DFT results

According to GGA-PBEsol, SmNaO2 in R-3m has a volume of 17.8 Å³ per atom. According to PET-OMat-S (machine-learned potential), Fe3C in P6322 (-0.75% biaxial strain in the (0001) plane) has a volume of 10.0 Å³ per atom. When unstrained Fe3C (Pnma) is measured, the volume is 9.69 Å³/atom (260 K, diffraction). At the PET-OMat-S (machine-learned potential) level, V5Ru4Co in P4/mmm (-2.25% biaxial strain in the (001) plane) shows a volume of 13.2 Å³ per atom. At the GGA-PBEsol level, Lu5FeAg4 in P4/mmm shows a volume of 20.5 Å³ per atom.